* titanium nitride (TiN), O substituting for N (O_N), 25% O: PBE a 4.255 Å, mean dopant-site bond length (CN = 6) 2.127 Å, change in average atomic volume 0.547 %
* Mg2CdZnO4 in P4mm, Sb substituting for Cd, 1 in 4: PBE a 3.046 Å, length of lattice vector c 9.905 Å, mean dopant-site bond length (CN = 6) 2.325 Å, change in average atomic volume 4.099 %
* Cs3La3Si2I4 in Cc: PBE a 10.24 Å, unit-cell parameter b 14.53 Å, length of lattice vector c 15.59 Å
* zinc telluride (ZnTe): PBEsol a 6.054 Å [expt.: a = 6.101 Å (powder, X-ray diffraction)]
* MoNb in Cmmm: PBEsol a 3.192 Å, unit-cell parameter b 4.540 Å, length of lattice vector c 4.481 Å, D_calc 9.658 g/cc, mean nearest-neighbour distance 2.751 Å, separation of the closest pair of atoms 2.751 Å
* HfSSe3Sn in P3m1: PBE+D3(BJ) a 3.738 Å, length of lattice vector c 11.98 Å
* rutile-type silica, Al substituting for Si (Al_Si), 12.5% Al: PBE a 4.259 Å, length of lattice vector c 2.712 Å, mean dopant-site bond length (CN = 6) 1.875 Å, change in average atomic volume 1.776 %
* HfMoO5 in Cm: r2SCAN a 13.12 Å, unit-cell parameter b 3.832 Å, length of lattice vector c 3.946 Å, D_calc 5.932 g/cc, mean nearest-neighbour distance 1.874 Å, interaxial angle β in the conventional cell 90.47 deg
* HfO6RuSr2 in I4/m: PBEsol a 5.615 Å, length of lattice vector c 8.050 Å
* Cd5Se6Zn in R3, Bi substituting for Cd (Bi_Cd) (site 2 of 3), 1 in 10: PBEsol a 7.409 Å, mean dopant-site bond length (CN = 4) 2.900 Å, change in average atomic volume 2.247 %
* Ge3N8Si3 in R3, Se substituting for N (Se_N) (next to 3 Si), 1 in 16: PBEsol a 9.643 Å, length of lattice vector c 5.800 Å, mean dopant-site bond length (CN = 3) 2.292 Å, change in average atomic volume 6.510 %
* GaInP2 in R-3m, Ge substituting for P (Ge_P), 1 in 14: PBE a 3.850 Å, length of lattice vector c 18.70 Å, mean dopant-site bond length (CN = 6) 2.690 Å, change in average atomic volume 4.487 %
* Al5Mg2 in I4/mmm, Ag substituting for Mg (Ag_Mg), 1 in 10: PBEsol a 2.893 Å, length of lattice vector c 29.30 Å, mean dopant-site bond length (CN = 12) 2.917 Å, change in average atomic volume -0.909 %
* Heusler MnNi2Sn: PBEsol a 5.959 Å, D_calc 9.133 g/cc, mean nearest-neighbour distance 2.581 Å, separation of the closest pair of atoms 2.581 Å [expt.: a = 6.053 Å (L21, 298 K)]
* Li3N in P6/mmm: PBEsol a 3.609 Å, length of lattice vector c 3.849 Å [expt.: a = 3.648, c = 3.875 Å (293 K, powder X-ray diffraction)]
* AuGa in Pnma: PBE a 6.171 Å, unit-cell parameter b 3.712 Å, length of lattice vector c 6.441 Å, D_calc 12.01 g/cc, mean nearest-neighbour distance 2.640 Å, separation of the closest pair of atoms 2.640 Å [expt.: a = 6.267, b = 3.421, c = 6.397 Å (diffraction, on the paper's own axes)]
* Ir3O8Ru in Cmmm, In substituting for Ir (In_Ir) (site 1 of 2), 1 in 6: r2SCAN a 6.399 Å, unit-cell parameter b 6.434 Å, length of lattice vector c 6.370 Å, mean dopant-site bond length (CN = 6) 2.097 Å, change in average atomic volume 2.368 %
* RuNiGeSi in Pm: PBE a 5.541 Å, unit-cell parameter b 3.118 Å, length of lattice vector c 6.365 Å, D_calc 7.868 g/cc, mean nearest-neighbour distance 2.384 Å, interaxial angle β in the conventional cell 90.30 deg
* 6R-calcium disilicide, In substituting for Si (In_Si) (site 1 of 2), 1 in 16: r2SCAN a 3.915 Å, length of lattice vector c 30.56 Å, mean dopant-site bond length (CN = 3) 2.541 Å, change in average atomic volume 3.092 %
* NbO4Ta in Pmmm: r2SCAN a 2.882 Å, unit-cell parameter b 7.002 Å, length of lattice vector c 7.008 Å, D_calc 7.934 g/cc, mean nearest-neighbour distance 2.005 Å, average distance from Nb to its 6 nearest neighbors 2.066 Å
* IrTe2 in C2/m: PBEsol a 20.05 Å, unit-cell parameter b 4.036 Å, length of lattice vector c 5.291 Å, D_calc 10.41 g/cc, mean nearest-neighbour distance 2.636 Å, interaxial angle β in the conventional cell 90.73 deg [expt.: a = 19.945, b = 3.996, c = 5.313 Å (powder XRD, on the paper's own axes); IrTe2 (P-3m1): density = 10.3 g/cm³ (X-ray density)]
* HfS8TaZr2, two-dimensional crystal: PBEsol a 6.124 Å, unit-cell parameter b 7.067 Å, out-of-plane distance between the outermost atoms 2.999 Å
* perovskite KMgF3 in Pm-3m, Zn substituting for Mg, 1 in 8: r2SCAN a 3.989 Å, mean dopant-site bond length (CN = 6) 2.020 Å, change in average atomic volume 0.645 %
* N5Nb4 in I4/m: PBEsol a 6.821 Å, length of lattice vector c 4.262 Å, D_calc 7.397 g/cc, mean nearest-neighbour distance 2.101 Å, average distance from N to its 4 nearest neighbors 2.138 Å [expt.: a = 6.853, c = 4.27 Å (powder)]